Li2O (Fm-3m) / r2SCAN0 / average volume per atom: 7.8 Å³ per atom [lab value: volume = 8.19 Å³/atom (diffraction)]
SrGeTeO6 (P312) / Boltzmann equation in r2SCAN / fraction of the phonon thermal conductivity carried by interband tunneling at room temperature (r2SCAN BTE): 2.01 % / ratio of κL in the most conductive direction to that in the least conductive at room temperature (Boltzmann transport, r²SCAN): 2.17 / r2SCAN BTE phonon thermal conductivity κph in the direction of poorest heat conduction at room temperature: 5.71 W m-1 K-1 / r2SCAN BTE mode-averaged phonon linewidth normalized by frequency at room temperature: 1.07 % / r2SCAN BTE lattice thermal conductivity at room temperature, averaged over x, y and z: 10.15 W m-1 K-1 / average lattice thermal conductivity at room temperature for a grain size of 20 nm (r2SCAN): 4.08 W m-1 K-1
Er2Si2O7 (P21/c) / BSE on r2SCAN / linear dichroism at the O 1s absorption edge: 1.946 Mb / BSE core-exciton binding energy of the first O K-edge peak: 0.7 eV
Cu5GeP (P4/mmm), (001) surface / r2SCAN / E_vac − EF: 5.17 eV
InSiS3 (P-31m) / r2SCAN+rVV10 with independent particles and HSE06's gap, at 589 nm / birefringence at 589 nm (if below the direct band gap): 0.245 / n at 589 nm (for ħω < direct Eg): 2.72
ZnTi3N (Cmcm) / r2SCAN / plasma energy ħω_p (r2SCAN): 3.25 eV / 300 K resistivity of 8-nm-wide square nanowires calculated with the r²SCAN functional: 28.9 uOhm cm / ρph(77 K) from Ziman's formula with r2SCAN: 4.48 uOhm cm / electron transport lifetime τtr at room temperature (Drude model, r2SCAN): 10.5 fs / phonon-limited temperature coefficient of resistivity α (r2SCAN, 300 K): 0.401 % per K / resistivity anisotropy ρ_max/ρ_min: 6.02
Zn2Cd2TeSe3 (C2) / Boltzmann equation in r2SCAN / fraction of the phonon thermal conductivity carried by interband tunneling at room temperature (r2SCAN BTE): 1.98 % / ratio of κL in the most conductive direction to that in the least conductive at room temperature (Boltzmann transport, r²SCAN): 1.04 / r2SCAN BTE phonon thermal conductivity κph in the direction of poorest heat conduction at room temperature: 5.01 W m-1 K-1 / r2SCAN BTE mode-averaged phonon linewidth normalized by frequency at room temperature: 1.75 % / isotropic average of the lattice thermal conductivity at room temperature at the r2SCAN level: 5.1 W m-1 K-1
MgRu2P (Cmcm), (130) surface / r2SCAN / E_vac − EF: 4.58 eV
Cd9Ru4La11 (Cmmm) / r2SCAN (remark: the magnetic order is undecided) / maximum atomic magnetic moment μ_max: 0.17 Bohr magnetons / μ0M: 0.02 T / Fermi-level spin polarization magnitude: 2 % / ferromagnetic stabilization energy relative to the lowest competing magnetic order: 0.0 meV per magnetic atom
GdAgTe2 (P-421m), temperature: 300 / r2SCAN+rVV10 / Γ_4ph/Γ_total of heat-carrying phonons at room temperature (r2SCAN, BTE): 12.2 % / phonon mean free path at which the normalized cumulative κL reaches 0.5 (BTE with r2SCAN, T = 300 K): 26.2 nm
MgBe2Se3 (Cc) / Boltzmann equation in the hybrid HSE06 / coherence (tunnelling) conductivity normalised to total κL at room temperature (HSE06 + BTE): 1.00 % / ratio of κL along the most conductive direction to that along the least conductive at room temperature (Boltzmann transport, HSE06): 1.05 / smallest principal value of the HSE06 BTE lattice thermal conductivity tensor at room temperature: 19.39 W m-1 K-1 / phonon ⟨Γ/ω⟩ at room temperature (HSE06, BTE): 0.50 % / Tr(κph)/3 at room temperature at the HSE06 level: 19.7 W m-1 K-1
ordered Mg0.8Cd0.2Te (I-4) / r2SCAN+rVV10 / bulk modulus K: 39 GPa
WTeS (P-3m1) / HSE06 / computed Eg: 0.80 eV
ScY2N3 (P-3m1) / B3LYP (remark: without LO-TO splitting) / highest optical phonon frequency at Γ: 609 cm^-1
AgCu7 (P4/mmm) / r2SCAN / average volume per atom: 12.2 Å³ per atom
CdGa4Sb4S (R3m) / Boltzmann equation in r2SCAN+rVV10 / fraction of the phonon thermal conductivity carried by interband tunneling at room temperature (r2SCAN BTE): 0.67 % / ratio of κL in the most conductive direction to that in the least conductive at room temperature (Boltzmann transport, r²SCAN): 1.51 / lattice thermal conductivity along the least conductive direction at room temperature (dispersion-corrected r2SCAN): 9.49 W m-1 K-1 / r2SCAN BTE mode-averaged phonon linewidth normalized by frequency at room temperature: 0.80 % / r2SCAN BTE lattice thermal conductivity at room temperature, averaged over x, y and z: 12.70 W m-1 K-1
C14 Zn2Ti (P63/mmc) / r2SCAN / magnetic moment: 0.46 μB per atom
zinc blende Ge0.5Si0.5 (F-43m) / r2SCANh / computed Eg: 1.18 eV [lab value: Ge0.5Si0.5 (alloy, amorphous): optical gap = 1.45 eV (film, hydrogenated a-Si,Ge:H, about 50 at.% Ge, glow discharge, Tauc plot)]
orthorhombic SnCaO3 / r2SCAN, averaged at 300 K, over all directions / mean hole effective mass mh*: 3.88 m_0
Ba2S3 (I41md) / r2SCAN+U+rVV10 / magnetic moment: 0.00 μB per atom
V2Zn2O7 (P21/c) / r2SCAN / bulk modulus K: 107 GPa [lab value: V2Zn2O7 (C2/c): bulk modulus = 58 GPa (powder, synchrotron XRD under pressure)]
NbTa2Te6 (C2/m) / r2SCAN+rVV10 / mass per unit volume: 8.42 g/cm³ / formation energy with respect to competing phases: -5 meV atom⁻¹ / cohesive energy: 4.75 eV/atom / total DOS at the Fermi energy: 0.36 per eV per atom
NbCoO4 (C2/m), (110) slab, spin-restricted / r2SCAN+U / VBM depth below vacuum: 6.91 eV
chalcopyrite MgSiAs2, temperature: 300 / PBEsol / κL in the highest-conductivity direction (BTE, PBEsol, 300 K): 11.70 W m-1 K-1 / directionally averaged isotopically pure lattice thermal conductivity κ_lat at room temperature from the Boltzmann transport equation with the PBEsol functional: 11.52 W m-1 K-1 / proportion of heat-carrying phonon scattering caused by 4-phonon interactions at room temperature (Peierls-Boltzmann equation, DFT-PBEsol): 13.0 % / phonon mean free path at 50% cumulative lattice thermal conductivity at room temperature (BTE, PBEsol): 129.8 nm / a-axis lattice thermal conductivity at room temperature (BTE, PBEsol): 11.70 W m-1 K-1 / PBEsol phonon thermal conductivity in the b direction at room temperature from Boltzmann transport theory: 11.70 W m-1 K-1